{"compound": "hexagonal Co3Zn", "space_group": "P63/mmc", "method": "DFT-PBE", "formation energy [eV/atom]": 0.05}
{"compound": "triclinic NiVF6", "space_group": "P-1", "method": "r2SCAN+U", "magnetic moment [μB/atom]": 0.00}
{"compound": "tetragonal GdTiSi", "space_group": "P4/nmm", "method": "DFT-PBE", "volume [Å³/atom]": 20.9}
{"compound": "rhombohedral ThPt5Si", "space_group": "R-3m", "method": "DFT-r2SCAN", "volume [Å³/atom]": 17.5}
{"compound": "Mg2ThTe4", "space_group": "I422", "method": "r2SCAN+rVV10", "volume [Å³/atom]": 30.4}
{"compound": "NaAgO2", "space_group": "C2/c", "method": "DFT-r2SCAN", "volume [Å³/atom]": 12.4}
{"compound": "monoclinic Cu2Co7O9", "space_group": "C2/m", "method": "r2SCAN+U", "density [g/cm³]": 6.45, "energy above competing phases [meV/atom]": 43}
{"compound": "rhombohedral beta-copper(I) thiocyanate", "method": "DFT-r2SCAN", "volume [Å³/atom]": 17.0, "experimental value": "CuSCN (Pbca): volume = 16.53 Å³/atom (diffraction)"}